1. Ge1 Ti2 (P-62m): rVV10 (remark: doubtful: it includes the strain energy of another functional's geometry) E_form -0.5 eV atom⁻¹
2. NaSe (R3m): hybrid DFT (HSE06) D_calc 3.261 g/cm^3, mean nearest-neighbour distance 2.695 Å, lattice parameter a 4.639 Å, lattice parameter c 16.71 Å, average first-shell bond length around the Se site 2.429 Å [expt.: NaSe (Li2O2 type, P63/mmc): density = 3.35 g/cm³]
3. Mo1 S2 Se6 Ti2 W1 (Pmm2), +2% biaxial (010) strain at constant perpendicular cell length: rVV10 density of states within about 0.4 eV of the Fermi energy 0.608 states/eV per atom, energy difference ΔE with respect to the unstrained lattice 9.487 meV/atom, ⟨σ_∥⟩ (tension positive) 3.407 GPa
4. Pt1 S3 Se3 Zr2 (P3m1): r2SCAN+rVV10 calculated energy gap 0.5 eV
5. chalcopyrite ZnGeAs2 (I-42d): HISS volume per atom 22 Å^3/atom [expt.: volume = 22.40 Å³/atom (diffraction)]
6. Li2Lu2STe3 (C2): optB88-vdW (remark: doubtful: it includes the strain energy of another functional's geometry) E_form -1.3 eV atom⁻¹
7. Hf3ZrGe4Sb4 (I4mm), at 3 GPa: DFT (r2SCAN) lowest optical-branch frequency at the BZ center (negative for an imaginary mode) 91.64 cm-1
8. N1 Ni4 (Pm-3m), (001)-plane biaxial strain: -1.6%: OFR2 density of states within about 0.2 eV of the Fermi energy 1.532 states/eV per atom, spin polarization near E_F -40.97 %, largest on-site spin moment 0.658 Bohr magnetons, energy difference ΔE with respect to the unstrained lattice 7.392 meV/atom, ⟨σ_∥⟩ (tension positive) -7.934 GPa
9. Cs1 H4 Po4 Rb3 (Imm2): HISS (remark: doubtful) calculated lowest direct bandgap 0.873 eV
10. Au2 C8 Cs1 N8 Rb5 (P1): DFT (r2SCAN) D_calc 3.521 g/cm^3, mean nearest-neighbour distance 1.705 Å, lattice parameter a 8.400 Å, b-axis lattice constant 8.533 Å, lattice parameter c 8.565 Å, average distance d_avg from Cs to the 10 nearest atoms 3.381 Å
11. Sn1 Ti1 (P6/mmm): PBEsol+SOC magnetic moment 0.1 μB per atom
12. La2MgO2 (I4/mmm): DFT (PBEsol) (remark: doubtful) ρ_0λ along c 32.85 10⁻¹⁶ Ω m²
13. rhombohedral Sb, (11-20)-plane biaxial strain: -1%: PBEsol+SOC calculated energy gap 0.0 eV [expt.: unstrained Sb (amorphous): band gap = 0.1 eV]
14. Be4 S7 Se1 Zn4 (P3m1): DFT (r2SCAN) lowest optical-branch frequency at the BZ center (negative for an imaginary mode) 41.06 cm-1, direction-averaged optical dielectric constant 5.249, zero-frequency electronic refractive index (directional average) 2.291, birefringence (n_e − n_o) 0.041
15. Hf1 Pt1 S1 Se3 (P3m1), +4.5% biaxial (0001) strain at constant perpendicular cell length: r2SCAN+D3(BJ) lowest optical-branch frequency at the BZ center (negative for an imaginary mode) 18.01 cm-1
16. Rb2CrBr4 (I4/mmm), on the lattice of Rb2CrCl4: DFT (r2SCAN) density of states within about 0.2 eV of the Fermi energy 0.126 states/eV per atom, spin polarization near E_F 100 %, largest on-site spin moment 3.674 Bohr magnetons
17. Bi2 Ca1 O6 Sr1 (R3): DFT (PBEsol) low-frequency dielectric constant 20
18. La1 Mo2 N6 Y1 (Pm): DFT (PBEsol) (remark: without LO-TO splitting) top zone-centre optical mode 930 cm-1
19. Ge1 S2 Sr1 (R-3m): DSH calculated lowest direct bandgap 2.457 eV
20. Hf1 Mo1 Ni1 Zr1 (P4mm): DFT (r2SCAN) density of states within about 0.2 eV of the Fermi energy 0.837 states/eV per atom, Fermi velocity averaged over the Fermi surface 3.578 10⁵ m/s
21. Be3 Hg1 S2 Te2 (R3m): optB88-vdW density of states within about 0.2 eV of the Fermi energy 0.194 states/eV per atom
22. Bi1 Ga1 O6 W1 (P312): r2SCAN+D3(BJ) volume per atom 13 Å^3/atom
23. In2 Se4 Sr1 (I422): r2SCAN+D3(BJ) lowest optical-branch frequency at the BZ center (negative for an imaginary mode) 45.88 cm-1, direction-averaged optical dielectric constant 6.165, zero-frequency electronic refractive index (directional average) 2.483, birefringence (n_e − n_o) 0.357
24. Al3 As1 In1 P3 (P3m1): hybrid DFT (HSE06) calculated lowest direct bandgap 2.355 eV